First-principles data

L12 La₃In / r2SCAN / elastic constant C44: 22.64 GPa / Poisson's ratio (Hill average): 0.288 / longitudinal speed of sound in a polycrystal: 3.090 km/s / transverse speed of sound in a polycrystal: 1.685 km/s / elastic Debye temperature: 175.0 K
Al1 Cu2 Ga1 O4 (P-3m1) / PBEsol / mean electron effective mass: 0.55 m_e
Al1 Ga1 N2 (R-3m) / PBE / shear modulus (Hill average): 163.2 GPa / Young's modulus (Hill average): 396.2 GPa / elastic constant C11: 513.8 GPa / elastic constant C12: 114.0 GPa / elastic constant C13: 65.99 GPa
Ba1 O6 Sr1 Ti2 (Fm-3m), +0.75% uniaxial strain along [111] / PBEsol / lattice constant a: 7.887 Å / density: 5.642 g/cm³ / mean distance to the nearest neighbour: 2.133 Å / shortest distance from Sr to its first shell of neighbours: 2.780 Å / longest distance from Sr to its first shell of neighbours: 2.797 Å / mean transverse strain: -0.169 %
Ni1 Ti1 (P2₁/m) / PBEsol / density of states within about 0.2 eV of the Fermi level: 0.719 states/eV per atom / mean Fermi velocity: 1.988 10⁵ m/s
antifluorite Li₂Te / GW (G0W0@PBE) / calculated smallest direct gap: 4.546 eV
Ca1 Ni5 (P6/mmm) / LDA / density of states within about 0.2 eV of the Fermi level: 1.365 states/eV per atom / largest spin moment on one atom: 0.000 μB
Lu1 O7 Sc1 Si2 (C2), at 4 GPa / r2SCAN / lattice constant a: 6.621 Å / lattice constant b: 8.556 Å / lattice constant c: 4.660 Å / density: 4.986 g/cm³ / mean distance to the nearest neighbour: 1.714 Å / shortest distance from Lu to its first shell of neighbours: 2.171 Å
In4NP2Sb (P-4m2), +2.25% shear strain between [001] and [100] / PET-OMat-S (machine-learned potential) / energy relative to the unstrained cell: 1.212 meV/atom / shear stress: 0.656 GPa
CoPd2Ni (P4/mmm), +3% biaxial strain in the (110) plane / LDA / net magnetic moment: 0.83 μB/atom
Hf2Nb2Mo2C5 (Cm) / LDA / density of states within about 0.4 eV of the Fermi level: 0.359 states/eV per atom
Al1 Ga3 N4 (P-43m), -0.5% uniaxial strain along [111] / PBE / lowest optical phonon at the zone centre (negative if imaginary): 186.1 cm⁻¹ / mean electronic relative permittivity: 5.587 / long-wavelength refractive index (mean over directions): 2.364 / birefringence (extraordinary less ordinary index): -0.008
Hf1 N1 Ti1 (Cmmm), -3% uniaxial strain along [010] / PBEsol / density of states within about 0.2 eV of the Fermi level: 0.452 states/eV per atom / energy relative to the unstrained cell: 15.27 meV/atom / uniaxial stress, positive in tension: -12.31 GPa
N2 Sc1 Y1 (P4/mmm) / LDA / volume: 12.5 Å³/atom
AuGaSSe, sheet / PET-MAD-S 1.6 (machine-learned potential) / mean in-plane Young's modulus of the sheet: 9.88 N/m
Re2 S2 Se1 Te1 (P3m1) / r²SCAN+D3(BJ) / formation energy: -0.17 eV/atom
Ba2 Nb1 O6 Sn1 (P4/mmm), +1.6% biaxial strain in the (110) plane / PBEsol (remark: doubtful) / density of states within about 0.2 eV of the Fermi level: 0.112 states/eV per atom
grattarolaite (Fe₃PO₇), +1.2% biaxial strain in the (0001) plane / PET-OMat-S (machine-learned potential) (remark: not the ground state) / volume: 12.3 Å³/atom; vs lab value: unstrained Fe3PO7 (R3m): volume 11.54 Å³/atom (diffraction)
tetragonal perovskite SrSnO₃ / PBEsol / mean electron effective mass: 0.29 m_e
Ru7 Ti3 W3 (R3m), +1.2% biaxial strain in the (0001) plane / PET-OMat-S (machine-learned potential) / energy relative to the unstrained cell: 4.338 meV/atom / mean in-plane stress, positive in tension: 3.815 GPa
TaSi2CGe2 (P3m1) / PET-MAD-S 1.6 (machine-learned potential) / formation energy: 0.23 eV/atom
Ru3 Si2 Y1 (P6/mmm), -1.5% biaxial strain in the (10-10) plane / PBEsol / volume: 15.5 Å³/atom
Nb1 P2 Ta1 (Pmm2), +1% uniaxial strain along [100], other dimensions held / PBE / density of states within about 0.2 eV of the Fermi level: 0.184 states/eV per atom
Ba2CaReS6 (I4/m), -3% uniaxial strain along [001], other dimensions held / PBEsol / density of states within about 0.2 eV of the Fermi level: 0.467 states/eV per atom / energy relative to the unstrained cell: 8.357 meV/atom / uniaxial stress, positive in tension: -3.728 GPa